Calculated properties

formula  space group  system  method  remark  result  experimental value
CoAl₂  P-62m  -  PET-OMat-S (machine-learned potential)  -  atomic volume 13.1 Å³/atom  -
CaYCuAl  F-43m  -  HSEsol  -  atomic volume 22.8 Å³/atom  -
SrHOI  P63mc  -  DFT-HSE06  -  calculated bandgap energy 4.63 eV  -
K2SCl4I2  I4/m  -  DFT-PBEsol  -  electron effective mass m* 0.39 mₑ  -
CaPtN  P4₂/mmc  +3% biaxial strain in the (110) plane  DFT-PBEsol  -  lowest Γ-point phonon frequency excluding acoustic modes (imaginary reported as negative) 54.36 cm^-1  -
CaMgAl  Imma  -  DFT-r2SCAN  -  atomic volume 24.3 Å³/atom  -
TiTaWRu₃  P3m1  -  DFT-PBEsol  -  product of resistivity and electron mean free path along the c direction 8.327 10⁻¹⁶ Ω m²  -
In₄AlAs₃Sb₂  R3m  -0.75% biaxial strain in the (0001) plane  DFT-r2SCAN  -  strain perpendicular to the (0001) plane 0.429 %  -
V₂CuCS₂  P3m1  -  DFT-r2SCAN  -  density 5.261 g/cm^3; average nearest-neighbor distance 2.155 Å; length of lattice vector a 3.171 Å; c 8.753 Å; mean first-shell distance at the V site 2.189 Å  -
BaCaZnAs2  Cmc21  -  PET-OMat-S (machine-learned potential)  without LO-TO splitting  highest-frequency Γ mode without LO–TO splitting 234 cm^-1  -
Hf₂SiN  P6₃/mmc  -  DFT-HSE06  -  atomic volume 14.7 Å³/atom  -
PtRhB₂  I-4m2  at 4.5 GPa  DFT-r2SCAN  -  N(E) within ~0.2 eV of EF 0.451 states/eV per atom; average band velocity magnitude at EF 5.015 10⁵ m/s  -
zinc-blende HgSe  F-43m  -2% biaxial strain in the (110) plane  TPSSh  -  atomic volume 29.6 Å³/atom  unstrained HgSe (F-43m): volume = 28.07 Å³/atom (diffraction)
Ti4CoNi7  P2/m  -  TM  doubtful: it includes the strain energy of another functional's geometry  formation energy per atom -0.34 eV atom⁻¹  -
ScZnIn  F-43m  -  DFT-PBEsol  doubtful  electron-phonon resistivity at 300 K 31.3 uOhm cm  -
TiZn₂Al  P4/mmm  -  PET-OMAD-S (machine-learned potential)  -  lowest Γ-point phonon frequency excluding acoustic modes (imaginary reported as negative) 148.1 cm^-1  -
TiRu2Al3  P4/mmm  -  DFT-HSE06  -  formation energy per atom -0.73 eV atom⁻¹  -
KNaCdS₂  I-4m2  -  DFT-HSE06  doubtful: it includes the strain energy of another functional's geometry  formation energy per atom -1.00 eV atom⁻¹  -
VMn₂  I4/mmm  -  BEEF-vdW  -  lowest Γ-point phonon frequency excluding acoustic modes (imaginary reported as negative) 181.4 cm^-1  -
BaZnGa  P6₃/mmc  -  DFT-HSE06  -  calculated bandgap energy 0.00 eV  -
Ru (ruthenium)  -  +2% uniaxial strain along [1-100]  AM05  -  calculated bandgap energy 0.00 eV  unstrained Ru (hexagonal, P63/mmc): band gap = 0 eV (a metal, no gap)
Mg₄CuAg₃Al₄  P2/m  -  SevenNet-0 (machine-learned potential)  -  polycrystalline shear modulus in the Voigt-Reuss-Hill approximation 21.39 GPa; E_VRH 58.33 GPa; highest zone-center phonon frequency of the computed cell 416.0 cm^-1; ΔE_mix vs. Imma MgCuAl and Imma MgAgAl 0.987 meV atom⁻¹; Poisson's ratio (Voigt–Reuss–Hill average) 0.363; polycrystalline P-wave velocity 4.669 km/s  -
ZrAuIn₂  P4/mmm  -  OFR2  -  atomic volume 20.2 Å³/atom  -
Al₄AsSb₃  Pmm2  -  DFT-PBEsol  doubtful  static dielectric constant ε0 13.1  -
Ti₄S₅Se₃  Pm  -  rVV10  -  formation energy per atom -1.31 eV atom⁻¹  -
BiGa₃Te₆  R3m  -  rVV10  without LO-TO splitting  highest-frequency Γ mode without LO–TO splitting 155 cm^-1  -
HfZrTi₂Si₄  Pm  -  HISS+SOC  -  atomic volume 15.7 Å³/atom  -
Al₄GeSnO₁₀  Amm2  -  DFT-r2SCAN  -  lowest Γ-point phonon frequency excluding acoustic modes (imaginary reported as negative) 141.7 cm^-1; relative permittivity εr (electronic contribution, averaged over directions) 3.224; directionally averaged long-wavelength refractive index 1.796  -
CaVNiAs₂  I-4m2  -  N12  -  formation energy per atom -0.67 eV atom⁻¹  -
Sc₂SnSe  R-3m  -  DFT-PBEsol  without LO-TO splitting  highest-frequency Γ mode without LO–TO splitting 290 cm^-1  -
YScInAl  P4mm  -  r2SCAN+D3(BJ)-ATM  -  atomic volume 22.5 Å³/atom  -
Ga₃Al₂P₂Bi₃  R3m  -  OFR2  -  N(E) within ~0.2 eV of EF 0.081 states/eV per atom  -